Simulation summary

As₄Ga₅InP₂ (Pm, No. 6)
functional: PBEsol+D3(BJ)
theoretical maximum bandgap in the neighbourhood of the Fermi energy: 0.690 eV
theoretical HOMO-LUMO gap: 0.690 eV

tetragonal lead(II) oxide
functional: HSE06@PBE
theoretical E_g (direct): 3.234 eV
experiment: smallest direct gap 2.84 eV (300 K, optical absorption)

ordered Zr₁.₅Ti₀.₅N (Amm2, No. 38), (010) surface plane, d_slab = 11.5 Å
functional: DFT-r2SCAN
density of states within about 0.2 eV of the Fermi energy: 0.751 states/eV per atom

ordered Sn₀.₂₅Si₀.₇₅ (P3, No. 143)
functional: MACE-MPA-0 (machine-learned potential)
average volume per atom: 23.9 Å³/atom